| Crystal | Space group | Theory | Remark | E_form [eV atom⁻¹] | observed |
|---|---|---|---|---|---|
| SnCd₂O₄ | Pbam, No. 55 | RPBE | - | -1.16 | - |
| Ca₅P₃O₁₂F | P6₃/m, No. 176 | optB88-vdW | - | -3.23 | formation enthalpy = -13744 kJ/mol for Ca10(PO4)6F2, or -3.3916 eV/atom (fluorapatite, 298 K, natural) |
| layered perovskite Ti₂Nd₂O₇ | - | HSEsol | - | -3.54 | - |
| InTe-II | - | GGA-PBEsol | - | -0.28 | InTe (I4/mcm): formation enthalpy = -17.2 kcal/mol (298 K) |
| WCl4 | C2/m | LAK | - | -1.13 | formation enthalpy = -443.1 kJ/mol (298 K) |
| Fe2MnSi | Fm-3m | r²SCAN | - | -0.18 | - |
| Th3P4-type Nd₃Te₄ | - | vdW-DF3-opt2 | - | -1.47 | - |
| Heusler GaNbNi₂ | Fm3̄m, No. 225 | rev-vdW-DF2 | - | -0.35 | - |
| V₂Ag₄O₇ | Pbca, No. 61 | DFT-LDA | it relaxed far from the starting structure | -1.46 | - |
| EuB₆ | Pm3̄m, No. 221 | RPBE | - | -0.47 | - |
| orthoferrite SmFeO3 | Pnma | GGA-PBE | - | -2.38 | formation enthalpy = -1367 kJ/mol (compiled experimental thermochemistry) |
| isoferroplatinum (Pt₃Fe) | - | r2SCAN+D4 | - | -0.29 | formation enthalpy = -82.6 kJ/mol (give or take 0.024) |